Calculated properties

| Formula | Space group | Theory | Remark | Calculated Eg [eV] | lab value |
|---|---|---|---|---|---|
| O3 P2 | P1̄ | HSE06+D3 | - | 1.79 | - |
| chalcopyrite AgGaSe₂ | I4̄2d | HSE06 hybrid DFT | - | 1.44 | band gap = 1.77 eV (optical transmission edge) |
| Cl1 H1 In1 N1 | Pm | HSE06+D3 | - | 1.29 | - |
| ZnGaF5 | C2/c | HSEsol | - | 6.55 | - |
| Hf1 O8 Zr3 | P1̄ | DD-r2SCANH with spin-orbit coupling | - | 6.05 | - |
| Co5 Eu1 | Pnma | r2SCAN meta-GGA | - | 0.00 | - |
| CsCd2F5·2H2O | Immm | HSE06 hybrid DFT | - | 5.46 | - |
| Ga7 In1 Mg4 Te16 | P4̄ | HSE06 hybrid DFT | - | 2.27 | - |
| KNaCaY2ZrSb2TeBr2 | P4/nmm | DFT-LDA | - | 0.00 | - |
| Br2 S2 Ta1 | C2/m | HSE06 hybrid DFT | - | 2.44 | - |
| Cd6 Cs4 S9 | P1 | G0W0 with spin-orbit coupling | - | 3.36 | - |
| Bi6 O4 Sr13 | Cm | G0W0 with spin-orbit coupling | - | 1.24 | - |
| Dy1 Na1 O6 Ti2 | Pmn2₁ | HSE06 hybrid DFT | 4f levels left out | 4.06 | - |
| ZnNiP2S6 | C2 | HSE06 hybrid DFT | - | 2.76 | - |
| α-LiFePO₄ | - | HSE06 hybrid DFT | - | 4.15 | - |
| Bi1 Lu15 O24 | R3̄ | r2SCAN meta-GGA | - | 3.55 | - |